DFT (r2SCAN) gives SrSi2 (P-3m1) a V/N of 24 Å^3/atom. Experiment gives SrSi2 (P4332) a volume of 23.04 Å³/atom (diffraction).

PET-OMat-S (machine-learned potential) predicts that Mg2ZnCd3Se6 (P1) has a V/N of 28 Å^3/atom.

PET-OMat-S (machine-learned potential) gives VRh4 (I4/m) a V/N of 14 Å^3/atom.

hybrid DFT (HSE06) gives L12 NiAu3 (Pm-3m) a V/N of 16 Å^3/atom.

DFT (r2SCAN) predicts that BeZnTe2 (P3m1) has a V/N of 26 Å^3/atom.

TM gives CrTiWN3 (P3m1) a V/N of 9 Å^3/atom.

DFT (LDA) gives corundum-type In2O3 (R-3c) (+1.5% biaxial strain in the (11-20) plane) a V/N of 13 Å^3/atom. In the lab, unstrained In2O3 (R-3c) shows a volume of 12.61 Å³/atom (diffraction).

DFT (r2SCAN) gives Nb4Ta3Mo2 (P-3m1) a V/N of 17 Å^3/atom.

PET-OMat-S (machine-learned potential) gives ThSi2-type YSi2 (I41/amd) (+3% biaxial strain parallel to (110)) a V/N of 20 Å^3/atom. Experiment gives unstrained YSi2 (P6/mmm) a volume of 17.71 Å³/atom (diffraction).

PET-OMAD-S (machine-learned potential) gives InAlPAs (P-4m2) a V/N of 24 Å^3/atom.

DFT (PBEsol) predicts that YGeS (P4/nmm) has a V/N of 20 Å^3/atom.

DFT (LDA) gives InGaAsSb (P4mm) (+0.75% biaxial strain parallel to (001)) a V/N of 25 Å^3/atom.

optB86b-vdW gives ScLiS2 (R-3m) a V/N of 22 Å^3/atom.

r²SCAN+SOC predicts that AgZnBi (C2/m) has a V/N of 23 Å^3/atom.

DFT (PBEsol) gives In4Al2NSb2As3 (Pm) a V/N of 26 Å^3/atom.

PET-OMat-S (machine-learned potential) gives ordered In0.75Ga0.25P (R-3m) a V/N of 20 Å^3/atom.